DFT results

We ran PET-OMat-S (machine-learned potential) on ordered AlP0.5As0.5 [R-3m, #166] and found that its mean atomic volume is 23.0 Å³ per atom.
When MgZn5S3Te3 [P3m1, #156] is calculated with r2SCAN, the lowest q = 0 optical phonon frequency ν_opt (minus sign if imaginary) is 29.06 cm^-1, the mean phonon thermal conductivity κ_ph at a temperature of 300 K is 6.226 W/(m K), the basal-plane (⊥ c) lattice thermal conductivity at T = 300 K is 7.085 W/(m K) and the isotopically pure lattice thermal conductivity κ_pure at 300 K, averaged over x, y and z is 6.425 W/(m K).
We ran r2SCAN on K2TeBr4I2 [I4/m] (-1.5% biaxial strain in the (001) plane) (remark: without LO-TO splitting) and found that its top zone-centre optical mode is 178 cm^-1.
When Na2ZnSnSe3S [Cm] is calculated with r2SCAN, the computed band gap is 1.11 eV.
When CoCrN2 [P63mc, #186] is calculated with PBEsol, the mean atomic volume is 8.3 Å³ per atom.
As measured, unstrained Co (P63/mmc) has an ordered moment of 1.71 μB (powder, for Co). When hcp Co [P63/mmc] (+2% uniaxial strain along [1-100]) is calculated with LDA, the DOS near E_F (about ±0.2 eV) is 0.819 states/eV per atom, the spin polarization ratio near the Fermi energy is -63.44 %, the maximum local spin moment is 1.608 Bohr magnetons, the strain energy E_s is 4.150 meV atom⁻¹ and the tension-positive uniaxial stress is 6.517 GPa.
When CaAlInO4 [P21/m, #11] is calculated with MACE-MPA-0 (machine-learned potential), the mean atomic volume is 12.8 Å³ per atom.
As measured, HCl (Cmc21) has a volume of 19.77 Å³/atom (diffraction). When HCl [P63mc, #186] is calculated with PET-OMat-S (machine-learned potential), the mean atomic volume is 25.3 Å³ per atom.
We ran PBEsol on TiNbRu [I4mm, #107] and found that its DOS near E_F (about ±0.2 eV) is 0.417 states/eV per atom, its average v_F is 5.763 10⁵ m/s, its modulus of rigidity (Hill average) is 100.6 GPa, its isotropic Young's modulus in the Voigt–Reuss–Hill (VRH) scheme is 260.2 GPa, its elastic tensor component C11 is 366.2 GPa and its elastic tensor component C12 is 132.9 GPa.
When ordered Ta0.75Nb0.25Te2 [R-3m, #166] is calculated with r²SCAN+D3(BJ), the lowest q = 0 optical phonon frequency ν_opt (minus sign if imaginary) is 67.75 cm^-1.
We ran HSE06 on NbNi3 [Pm-3m, #221] and found that its DOS near E_F (about ±0.2 eV) is 0.764 states/eV per atom, its spin polarization ratio near the Fermi energy is 93.69 % and its maximum local spin moment is 0.469 Bohr magnetons.
We ran LDA on VS [P-6m2, #187] (in the TiS lattice) and found that its DOS near E_F (about ±0.2 eV) is 0.846 states/eV per atom and its average v_F is 3.185 10⁵ m/s.
We ran HSE06 on NbW [Fd-3m, #227] (-2% [001] uniaxial strain) and found that its mean atomic volume is 16.4 Å³ per atom.
When SrPtP2 [P2/m] is calculated with HSE06, the bulk modulus is 78 GPa.
We ran PBEsol on MnRhPtAu [Pmmm, #47] and found that its mean atomic volume is 14.6 Å³ per atom.
When PdAu2In [P4/mmm, #123] is calculated with HSE06, the heat of formation is -0.37 eV atom⁻¹.
When Y3Zr3Sb2As4 [P-1] is calculated with r²SCAN+SOC (remark: doubtful: it includes the strain energy of another functional's geometry), the heat of formation is -1.37 eV atom⁻¹.
When ZrAl2B6 [R-3m, #166] is calculated with r2SCAN, the DOS near E_F (about ±0.4 eV) is 0.194 states/eV per atom, the modulus of rigidity (Hill average) is 127.3 GPa, the isotropic Young's modulus in the Voigt–Reuss–Hill (VRH) scheme is 315.4 GPa, the highest zone-center phonon frequency of the computed cell is 956.0 cm^-1, the enthalpy of mixing ΔH_mix from the P6/mmm end members ZrB2 and AlB2 is 104.1 meV atom⁻¹ and the Voigt-Reuss-Hill Poisson ratio ν_VRH is 0.239.
We ran PBEsol on Ag2Al2SeS3 [C2] and found that its aggregate compressional wave velocity V_P is 4.745 km s⁻¹, its aggregate shear-wave velocity V_S is 2.147 km s⁻¹ and its Debye temperature from elastic wave velocities is 259.4 K.
We ran PBEsol on SrTaN2 [R-3m] and found that its basal-plane resistivity scaling figure of merit (ρ_0λ) is 10.34 10⁻¹⁶ Ω m² and its product of resistivity and electron mean free path along the c direction is 16.71 10⁻¹⁶ Ω m².
When TaNbAu3 [Cmcm, #63] is calculated with PBEsol, the mean atomic volume is 17.0 Å³ per atom.
We ran r2SCAN on MnAu5 [P-62m, #189] (at a pressure of 9 GPa) and found that its ΔV/V_0 is -5.342 %.
When unstrained MnNi3 (Pm-3m) is measured, the ordered moment is 3.18 μB (powder, for Mn, ordered, W = 0.905, neutron diffraction). When Cu3Au-type MnNi3 (-1% [110] uniaxial strain) is calculated with MVS, the DOS near E_F (about ±0.2 eV) is 0.715 states/eV per atom, the average v_F is 3.563 10⁵ m/s, the spin polarization ratio near the Fermi energy is -56.24 % and the maximum local spin moment is 3.556 Bohr magnetons.
When Cu2InAlSe4 [I-4, #82] is calculated with HSE06, the mean atomic volume is 23.4 Å³ per atom.